Simulation summary

HSE06+D3 run on rhombohedral BiInS₃ (space group R3m, No. 160), lattice fixed to that of BiInSe₃ finished: computed band-gap energy = 1.8 eV; vs observed: BiInS3 (Pnma): band gap = 1.3 eV (film, 500 nm, optical absorption)
MACE-MPA-0 (machine-learned potential) run on tetragonal CdZnTiSe₄ (space group I-4, No. 82) finished: E_f = -0.7 eV/atom
HSE06 run on orthorhombic MgLu₂O₄ (space group Cmce, No. 64) finished: E_f = -3.3 eV/atom
PET-OMat-S (machine-learned potential) run on AgCd2AlSe4 (space group Cm) finished: VRH shear modulus G = 15.15 GPa, modulus of elasticity (Hill average) = 40.76 GPa, ν (Hill average) = 0.345, speed of sound (longitudinal, polycrystalline) = 3.559 km s⁻¹, polycrystalline transverse sound velocity = 1.729 km s⁻¹, elastic Debye temperature θ_D = 191.2 K